First-principles data

r2SCAN run on Nd₃CuSi₃ in Imm2, orthorhombic finished: volume = 22.6 Å³ per atom
r2SCAN run on Ti₆IrGa in Pm-3, cubic finished: net moment = 0.46 μB per atom
r2SCAN run on CaAl₂As₂O₇(0001) surface in R32, rhombohedral finished: surface energy = 0.82 J/m²
r2SCAN+DMFT on the frontier bands at 600 K with U = 3.3 eV and J = 0.33 eV, paramagnetic run on Ru₂O₅ in C2/c, monoclinic, u: 3.3, j: 0.33, bands: r2scan, kelvin: 600 finished: paramagnet's lasting local moment along one axis by DMFT on the frontier bands = 2.8 μB
r2SCAN run on Ta4Ni2C in Fd-3m, (311) surface, no spin finished: surface energy = 3.16 J/m²
r2SCAN run on Fe₄Pt₅ in I4/mmm, tetragonal finished: density = 15.57 g/cm³, energy above competing phases = 83 meV/atom, cohesive energy = 5.48 eV/atom, states at Fermi level = 0.77 per eV per atom
r2SCAN+U run on cobalt ferrite (CoFe₂O₄) in Imma, orthorhombic finished: bulk modulus = 193 GPa [lab value: CoFe2O4 (Fd-3m): bulk modulus 185.7 GPa (single crystal, from measured single-crystal elastic constants)]
LAK run on LiSi₂P₃ in Cc, monoclinic finished: energy of formation = -0.38 eV per atom
r2SCAN+rVV10 run on CaInI3 in Cmcm finished: net moment = 0.00 μB per atom
r2SCAN+DMFT at 600 K with a fixed double counting, paramagnetic run on MnNi₅ in Cmmm, orthorhombic finished: paramagnet's gap by DMFT = 0.0 eV, largest instantaneous local moment along one axis by DMFT = 3.56 μB, paramagnet's largest lasting local moment along one axis by DMFT = 3.35 μB
r2SCAN run on Ca2Cu6As5 in I4/mmm finished: density = 6.25 g/cm³, energy above competing phases = 23 meV/atom, cohesive energy = 3.65 eV/atom, states at Fermi level = 0.22 per eV per atom
r2SCAN run on cubic PbMn₇O₁₂ finished: volume = 10.2 Å³ per atom